Within PET-OMAD-S (machine-learned potential), InGa5Bi6 (P3m1) is found to have an average volume per atom of 33 A^3/atom. Within MS-B86bl, RhCd (P213) is found to have a DOS within ~0.2 eV of EF of 0.931 states/eV per atom. Within r2SCAN-L, Mg3SeO2 (Cmc21) is found to have a CBM effective mass of 0.27 m0. VWP2 (P-3m1) was studied in GGA-PBEsol, where its stiffness matrix element C13 equals 167.2 GPa, its stiffness matrix element C33 equals 468.2 GPa, its stiffness matrix element C44 equals 250.0 GPa, its orientationally averaged unscreened plasma frequency equals 4.253 eV, its Drude ħω_p (ab-plane component) equals 3.917 eV and its free-carrier plasma energy in the c direction equals 4.857 eV. Within r²SCAN, Ti2Te5Se (Pm) is found to have a DOS within ~0.4 eV of EF of 0.306 states/eV per atom. B4As3P (Cm) was studied in r²SCAN, where its total (electronic + ionic) dielectric constant equals 9. BaPO3 (Fm-3m) was studied in SCAN, where its directionally averaged hole effective mass (harmonic mean) equals 0.782 m0. Within GGA-PBEsol, Cu2Te2S (C2/m) (-1.5% biaxial strain in the (001) plane) is found to have an average volume per atom of 22 A^3/atom. Within PET-OMat-S (machine-learned potential), Ni7Ge (Fm-3m) (+2.4% biaxial strain in the (001) plane) is found to have a strain energy of 6.634 meV per atom and a mean in-plane normal stress in the tension-positive convention of 3.721 GPa. Within r²SCAN, SnGe4Si (P3m1) is found to have an E_form of 0.1 eV per atom. AlCl3 (aluminium trichloride) (R-3) was studied in CHGNet 0.3.0+D3(BJ) (machine-learned potential) (remark: without LO-TO splitting), where its highest phonon wavenumber at q = 0 (without LO–TO splitting) equals 332 1/cm. Within r²SCAN, Lu4S2TeSeH4 (C2/m) (remark: doubtful) is found to have a CBM effective mass of 0.30 m0. ZrTaRu2 (P4/mmm) was studied in PET-OMat-S (machine-learned potential), where its E_form equals -0.5 eV per atom. Within GGA-PBEsol, Zr4Zn3AgIn4 (Imm2) is found to have an average volume per atom of 19 A^3/atom. Ga2B2As3Sb (Cm) was studied in HSE, where its directionally averaged hole effective mass (harmonic mean) equals 0.172 m0. Measurements on ZnS (zincblende, F-43m) find a band gap of 3.66 eV (300 K, direct). ZnS (P6222) was studied in HSE06+D3(BJ), where its calculated E_gap equals 2.9 eV. Within GGA-PBEsol, In4Sb3P (Cm) is found to have an average volume per atom of 32 A^3/atom. MgCu2SnSe4 (I-4) was studied in rSCAN (remark: doubtful: it includes the strain energy of another functional's geometry), where its E_form equals -0.6 eV per atom. Within r2SCAN+rVV10, TaIr (Cmcm) is found to have a DOS within ~0.2 eV of EF of 0.535 states/eV per atom and a mean Fermi velocity ⟨vF⟩ of 4.161 10⁵ m/s. KNa2Bi (Fm-3m) was studied in LDA, where its Hill-averaged shear modulus GH equals 14.35 GPa, its Hill-averaged Young's modulus equals 35.11 GPa, its stiffness matrix element C11 equals 33.61 GPa, its stiffness matrix element C12 equals 14.93 GPa, its stiffness matrix element C44 equals 19.14 GPa and its ν_VRH equals 0.223. Na2ThAu2Se4 (C2/m) was studied in r2SCAN+SOC (remark: doubtful: the gap is so narrow that the bands may be inverted), where its directionally averaged hole effective mass (harmonic mean) equals 0.199 m0. HfZr3Cu2 (P4mm) was studied in r²SCAN, where its E_form equals -0.1 eV per atom. Within rVV10, TeSbI (P3m1) (remark: doubtful) is found to have a lattice thermal conductivity κL along c at 300 K of 0.924 W m-1 K-1. YCdCu (I4mm) was studied in PET-OMAD-S (machine-learned potential), where its lowest q = 0 optical phonon frequency ν_opt (minus sign if imaginary) equals 116.0 1/cm. Ge5Si7 (P3m1) was studied in r²SCAN, where its density equals 3.665 g/cm³, its mean nearest-neighbor separation equals 2.385 Å, its lattice constant a equals 3.912 Å, its unit cell dimension c equals 19.13 Å and its mean Ge-site bond distance (CN = 4) equals 2.404 Å. Ca8ZnAg3 (P422) was studied in GGA-PBEsol, where its average volume per atom equals 30 A^3/atom. Experimentally, BiVO4 (Pbcn) has a = 5.05, b = 12.011, c = 5.319 Å (diffraction, on the paper's own axes) and a density of 6.57 g/cm³ (pucherite, calculated from X-ray cell). Within r²SCAN, pucherite (bismuth vanadium tetraoxide) is found to have a lattice constant a of 5.023 Å, a lattice parameter b of 11.98 Å, a unit cell dimension c of 5.307 Å, a density of 6.739 g/cm³ and a mean nearest-neighbor separation of 1.820 Å. Within GAM, Mn3Ir (Pm-3m) is found to have an average volume per atom of 16 A^3/atom. Within GGA-PBEsol, Cs2SrH4 (I4/mmm) (lattice fixed to that of Cs2CaH4) is found to have a total (electronic + ionic) dielectric constant of 12. strontium acetylide-II (C2/c) was studied in HSE, where its calculated minimum direct energy gap equals 3.810 eV. MgNbRuNi (F-43m) was studied in HSE (remark: doubtful: it includes the strain energy of another functional's geometry), where its E_form equals -0.2 eV per atom. Measurements on unstrained HgCdC4N4S4 (I-4) find a highest zone-centre phonon of 2120 cm⁻¹ (FTIR absorption). HgCdC4N4S4 (I-4) (+3% [100] uniaxial strain) was studied in r²SCAN (remark: without LO-TO splitting), where its highest phonon wavenumber at q = 0 (without LO–TO splitting) equals 2199 1/cm.